Simulation summary

- CsRbSnCl6 (F-43m), neutral Sn vacancy, 36-atom cell: hybrid DFT (HSE06) calculated largest gap near E_F 2.418 eV, calculated ε(lowest unoccupied) − ε(highest occupied) 2.418 eV
- InY3N4 (Cmmm), neutral V_In defect, 32-atom cell: DFT (PBEsol) (remark: doubtful: the moment doesn't fit the electron count, so bands are partly filled on this k-mesh) calculated largest gap near E_F 0.610 eV, calculated ε(lowest unoccupied) − ε(highest occupied) 0.000 eV
- GeC (R3m): B3LYP calculated largest gap near E_F 3.484 eV, calculated ε(lowest unoccupied) − ε(highest occupied) 3.484 eV
- HfGeO4 (Cmmm), N_O defect (next to 1 Ge and 2 Hf), 6.25% N: HSE06@PBE calculated largest gap near E_F 2.208 eV, calculated ε(lowest unoccupied) − ε(highest occupied) 2.208 eV, net μ_spin per cell 1 μ_B, maximum local spin moment 0.256 μ_B
- SnCdO3 (C2/m), N_O defect (next to 3 Cd and 1 Sn), 5.56% N: DFT (PBEsol) calculated largest gap near E_F 0.285 eV, calculated ε(lowest unoccupied) − ε(highest occupied) 0.285 eV; vs experiment: undoped SnCdO3 (Pnma): band gap = 3.0 eV (powder)
- Al5GaAs6 (Pmm2), Si_As defect (site 2 of 4), 1 in 12: DFT (r2SCAN) calculated largest gap near E_F 1.294 eV, calculated ε(lowest unoccupied) − ε(highest occupied) 0.000 eV
- ZnMgO2 (R-3m), neutral V_Zn defect, 52-atom cell: DFT (LDA) calculated largest gap near E_F 2.659 eV, calculated ε(lowest unoccupied) − ε(highest occupied) 0.000 eV; vs experiment: ZnMgO2 (alloy, P63mc): band gap = 4.5 eV (film)
- HfSTe, neutral V_S defect in a sheet, 36-atom cell: RPBE calculated largest gap near E_F 0.378 eV, calculated ε(lowest unoccupied) − ε(highest occupied) 0.000 eV
- Mg6S5Se (P3m1), As_Se defect, 1 in 4: DFT (PBEsol) (remark: doubtful: the moment doesn't fit the electron count, so bands are partly filled on this k-mesh) calculated largest gap near E_F 1.674 eV, calculated ε(lowest unoccupied) − ε(highest occupied) 0.000 eV
- wurtzite SiC, In_Si defect, 1 in 18: DFT (PBE) (remark: doubtful: the moment doesn't fit the electron count, so bands are partly filled on this k-mesh) calculated largest gap near E_F 2.177 eV, calculated ε(lowest unoccupied) − ε(highest occupied) 0.000 eV; vs experiment: undoped SiC (2H, P63mc): band gap = 3.3 eV (indirect)
- AlGa2ScN4 (P-42m), C_N defect, 12.5% C: DFT (LDA) calculated largest gap near E_F 1.561 eV, calculated ε(lowest unoccupied) − ε(highest occupied) 0.428 eV
- hexagonal LiO (P63/mmc), F_O defect, 1 in 16: DFT (PBE) calculated largest gap near E_F 2.093 eV, calculated ε(lowest unoccupied) − ε(highest occupied) 0.000 eV; vs experiment: undoped LiO (P63/mmc): optical gap = 3.0 eV (powder, 295 K, UV/Vis diffuse reflectance)
- Zn4GeSiO8 (I-4), neutral Cu interstitial, 28-atom cell: LAK calculated largest gap near E_F 1.700 eV, calculated ε(lowest unoccupied) − ε(highest occupied) 0.000 eV
- zincblende SiGe: LAK calculated largest gap near E_F 1.184 eV, calculated ε(lowest unoccupied) − ε(highest occupied) 1.184 eV; vs experiment: Si0.5Ge0.5 (alloy, amorphous): optical gap = 1.45 eV (film, hydrogenated a-Si,Ge:H, about 50 at.% Ge, glow discharge, Tauc plot)
- Al3GaO6 (R3), Sn_Al defect (site 3 of 3), 1 in 12: DFT (PBE) calculated largest gap near E_F 3.435 eV, calculated ε(lowest unoccupied) − ε(highest occupied) 0.000 eV; vs experiment: Al3GaO6 (alloy, R-3c): band gap = 7.88 eV (film, XPS energy-loss onset)
- Mo2SSe3 (P3m1): PBE+D3(BJ) calculated largest gap near E_F 0.668 eV, calculated ε(lowest unoccupied) − ε(highest occupied) 0.668 eV